Formula	Space group	System	Functional	Calculated band gap [eV]	experiment
TaW2C2	C2/m	-	DFT-r2SCAN	0.00	-
CoPtNi4	P2/m	-	PBEsol+DMFT	0.00	-
MgZn2O3	P3m1	+2% biaxial strain in the (0001) plane	BEEF-vdW	1.35	MgZn2O3 (alloy, P63mc): band gap 3.99 eV (film, optical transmission)
W2GeP	Cmm2	-	DFT-HSE06	0.00	-